Calculations on ZnMnAsO (P4/nmm) (spins parallel) with DFT (PBEsol) yield a volume per atom of 17.2 Å3/atom.

Calculations on ZnCdHg4S2Se4 (Cm) (+3% biaxial strain in the (100) plane) with vdW-DF2 yield a volume per atom of 31.6 Å3/atom.

Calculations on Sr3SnTe4 (Pmm2, No. 25) (-1% uniaxial strain along [001]) with DFT (r2SCAN) yield a volume per atom of 36.7 Å3/atom.

Calculations on Pd10SeS7 (P1) (+2% uniaxial strain along [010]) with PET-OMat-S (machine-learned potential) yield a volume per atom of 17.4 Å3/atom.

With EAM (force field), we obtain for Fe3Cu4 (R3, No. 146) (+1.5% biaxial strain in the (10-10) plane) a volume per atom of 12.1 Å3/atom.

Calculations on SrAuIn (Pnma, No. 62) (+0.75% biaxial strain in the (001) plane) with DFT (PBEsol) yield a volume per atom of 25.6 Å3/atom.

Calculations on TaS2 (R-3m) (-2% uniaxial strain along [0001]) with rev-vdW-DF2 yield a volume per atom of 19.0 Å3/atom. Experimentally, unstrained TaS2 (Fmm2) has a volume of 35.06 Å³/atom (diffraction).

Calculations on BaAu2SiSe4 (I222) with DFT (PBEsol) yield a volume per atom of 26.3 Å3/atom.

Calculations on C16H12Se2 (P21/c, No. 14) with r2SCAN+D3(BJ) yield a volume per atom of 11.0 Å3/atom.

Calculations on TiPt2S6 (R-3, No. 148) (at 6 GPa) with GFN1-xTB (tight binding) (remark: doubtful: it relaxed to a cell whose proportions differ from the given one's by over 8%) yield a volume per atom of 15.3 Å3/atom.

Calculations on Co7Ni2Cu (P3m1, No. 156) (-1.2% uniaxial strain along [0001]) with DFT (r2SCAN) yield a volume per atom of 10.7 Å3/atom.

With PET-OMAD-S (machine-learned potential), we obtain for IrGe (Pnma, No. 62) (at 3 GPa) a volume per atom of 15.1 Å3/atom. Experimentally, IrGe (Pnma) at ambient pressure has a volume of 15.37 Å³/atom (diffraction).